DFT results

Crystal  Space group  Case  expt.  Method  Remark  Result
TlGaSeTe  P-6m2  -  -  PBE+D3(BJ)  -  mass density 6.612 g/cm³; mean NN distance 2.650 Å; cell parameter a 4.122 Å; lattice constant c 16.41 Å; average of the 4 shortest interatomic distances from the Tl site 2.760 Å
Ca2HfPbO6  P4/mmm  -  -  PBEsol  -  mass density 6.651 g/cm³; mean NN distance 2.210 Å; cell parameter a 4.128 Å; lattice constant c 8.231 Å; average of the 6 shortest interatomic distances from the Hf site 2.045 Å
ReSnSSe3  P3m1  -  -  PBE+D3(BJ)  -  mass density 7.366 g/cm³; mean NN distance 2.591 Å; cell parameter a 3.519 Å; lattice constant c 12.06 Å; average of the 6 shortest interatomic distances from the Sn site 2.707 Å
V3Ge  P63/mmc  -  -  r²SCAN  -  mass density 6.912 g/cm³; mean NN distance 2.594 Å; cell parameter a 5.324 Å; lattice constant c 4.413 Å; average of the 12 shortest interatomic distances from the Ge site 2.691 Å
Ga4Sb3Bi  Cc  -  -  PBEsol  -  mass density 6.050 g/cm³; mean NN distance 2.655 Å; cell parameter a 8.691 Å; b lattice parameter 15.06 Å; lattice constant c 8.370 Å; conventional unit cell angle β 121.2 degrees
WTaO4  I-4m2  at 12 GPa, started as F222  -  PBEsol  -  mass density 11.19 g/cm³; mean NN distance 1.970 Å; closest interatomic contact involving tungsten 1.970 Å
PdCeHg  P-62m  -  a = 7.728, c = 3.953 Å  PBEsol  -  mass density 11.43 g/cm³; mean NN distance 2.882 Å; cell parameter a 7.656 Å; lattice constant c 3.840 Å; average of the 12 shortest interatomic distances from the Hg site 3.162 Å
CuAl2O4  Fd-3m  -  density 4.625 g/cm³ (spinel, X-ray density), a = 8.09 Å (H1_1 (spinel type), diffraction)  r²SCAN  -  mass density 4.585 g/cm³; mean NN distance 1.914 Å; cell parameter a 8.072 Å; average of the 4 shortest interatomic distances from the Cu site 1.951 Å
CuIn2  P4/mmm  P = 20 GPa  -  PBEsol  -  mass density 9.456 g/cm³; mean NN distance 2.557 Å; closest interatomic contact involving copper 2.557 Å
fluorite-type cobalt disilicide  Fm-3m  -  density 4.9 g/cm³ (300 K), a = 5.367 Å (CaF2 type (C1), X-ray diffraction)  PBE  -  mass density 4.969 g/cm³; mean NN distance 2.320 Å; cell parameter a 5.358 Å; average of the 8 shortest interatomic distances from the Co site 2.320 Å
elemental bismuth  P63/mmc  -  Bi (phase not stated): density 9.8 g/cm³ (solid phase)  PBEsol  -  mass density 11.54 g/cm³; mean NN distance 3.456 Å; cell parameter a 3.526 Å; lattice constant c 5.585 Å; closest interatomic contact involving bismuth 3.456 Å
Bi2Au4Ba  R-3m  -  -  PBE  -  mass density 11.35 g/cm³; mean NN distance 2.975 Å; cell parameter a 4.930 Å; lattice constant c 28.02 Å; average of the 4 shortest interatomic distances from the Bi site 2.906 Å
Ir3Mo7  P3m1  -  -  PBEsol  -  mass density 13.88 g/cm³; mean NN distance 2.727 Å; cell parameter a 2.745 Å; lattice constant c 22.90 Å; average of the 12 shortest interatomic distances from the Mo site 2.778 Å
CrTaC2  P4/mmm  -  -  PBE  -  mass density 10.34 g/cm³; mean NN distance 2.168 Å; cell parameter a 3.085 Å; lattice constant c 4.337 Å; average of the 6 shortest interatomic distances from the Cr site 2.177 Å
In2NaSr  Fm-3m  -2.4% uniaxial strain parallel to [110]  -  PBE  -  mass density 4.633 g/cm³; mean NN distance 3.391 Å; shortest In–neighbor distance in the first coordination shell 3.385 Å; distance from In to its farthest first-shell neighbor 3.436 Å; mean transverse normal strain 1.040 %
Zr2HfSiO8  Pm  -  -  r²SCAN  -  mass density 6.231 g/cm³; mean NN distance 1.953 Å; cell parameter a 4.662 Å; b lattice parameter 3.140 Å; lattice constant c 9.417 Å; conventional unit cell angle β 91.52 degrees
Si2CGe  P-6m2  P = 4 GPa  -  rev-vdW-DF2  -  mass density 3.923 g/cm³; mean NN distance 2.251 Å; shortest Ge–neighbor distance in the first coordination shell 2.240 Å; distance from Ge to its farthest first-shell neighbor 2.263 Å; relative volume variation -29.37 %
CuScNF  P3m1  -  -  r²SCAN  -  mass density 3.990 g/cm³; mean NN distance 1.952 Å; cell parameter a 3.478 Å; lattice constant c 5.623 Å; average of the 4 shortest interatomic distances from the Sc site 2.055 Å
ZnS  P63mc  at 12 GPa, started as P63mc  ZnS (α, hexagonal, P63mc) at ambient pressure: density 3.98 g/cm³  PBEsol  -  mass density 4.729 g/cm³; mean NN distance 2.230 Å; closest interatomic contact involving zinc 2.228 Å
SnAl2Fe6Si3  P3m1  -  -  PBEsol  -  mass density 5.920 g/cm³; mean NN distance 2.391 Å; cell parameter a 4.991 Å; lattice constant c 7.696 Å; average of the 6 shortest interatomic distances from the Al site 2.473 Å
Ni6CSn2  P-62m  -  -  PBE  -  mass density 8.843 g/cm³; mean NN distance 2.276 Å; cell parameter a 6.582 Å; lattice constant c 3.011 Å; average of the 9 shortest interatomic distances from the C site 2.156 Å
ZnPb3S2Se2  P3m1  -  -  PBEsol  -  mass density 6.198 g/cm³; mean NN distance 2.640 Å; cell parameter a 3.970 Å; lattice constant c 17.84 Å; average of the 4 shortest interatomic distances from the Pb site 2.917 Å
LiAsF6  R-3  -  a = 5.016, c = 13.028 Å (powder XRD)  PBE  -  mass density 3.173 g/cm³; mean NN distance 1.810 Å; lattice constant c 13.30 Å; average of the 6 shortest interatomic distances from the Li site 2.071 Å
TaMo2ReS8  P3m1  -  -  PBE+D3(BJ)  -  mass density 6.438 g/cm³; mean NN distance 2.413 Å; cell parameter a 3.201 Å; lattice constant c 23.71 Å; average of the 6 shortest interatomic distances from the Ta site 2.445 Å
Mg2ZnO3  P3m1  P3m1 order with 17% unlike pairs  -  LDA  -  mass density 3.908 g/cm³; mean NN distance 1.952 Å; cell parameter a 3.239 Å; lattice constant c 15.16 Å
ReAu2Cl6  R-3  -  -  rVV10  not the ground state  mass density 6.198 g/cm³; mean NN distance 2.423 Å; cell parameter a 6.519 Å; lattice constant c 17.31 Å; average of the 3 shortest interatomic distances from the Au site 2.520 Å
PbInO2  P4/mmm  -  -  PBEsol  -  mass density 9.171 g/cm³; mean NN distance 2.519 Å; cell parameter a 3.562 Å; lattice constant c 5.051 Å; average of the 6 shortest interatomic distances from the O site 2.521 Å
B3N2Sb  P3m1  -  -  PBEsol  -  mass density 5.087 g/cm³; mean NN distance 1.697 Å; cell parameter a 2.698 Å; lattice constant c 9.437 Å; average of the 4 shortest interatomic distances from the Sb site 2.624 Å
ZnGePSb  I212121  -  -  PBEsol  -  mass density 5.114 g/cm³; mean NN distance 2.436 Å; cell parameter a 5.694 Å; b lattice parameter 5.774 Å; lattice constant c 11.49 Å; average of the 4 shortest interatomic distances from the Ge site 2.498 Å
ordered Sn0.5Si0.5O2  I41md  -  -  PBEsol  -  mass density 5.823 g/cm³; mean NN distance 1.810 Å; cell parameter a 6.381 Å; lattice constant c 5.905 Å; average of the 6 shortest interatomic distances from the Sn site 2.033 Å
beta-quartz germanium(IV) oxide  -  -  GeO2 (phase not stated): density 4.25 g/cm³  PBEsol  -  mass density 3.530 g/cm³; mean NN distance 1.736 Å; cell parameter a 5.378 Å; lattice constant c 5.895 Å; closest interatomic contact involving germanium 1.736 Å
RbNaO8I2  R3m  -  -  PBE+D3(BJ)  -  mass density 2.320 g/cm³; mean NN distance 1.919 Å; cell parameter a 6.961 Å; lattice constant c 25.08 Å; average of the 4 shortest interatomic distances from the I site 1.798 Å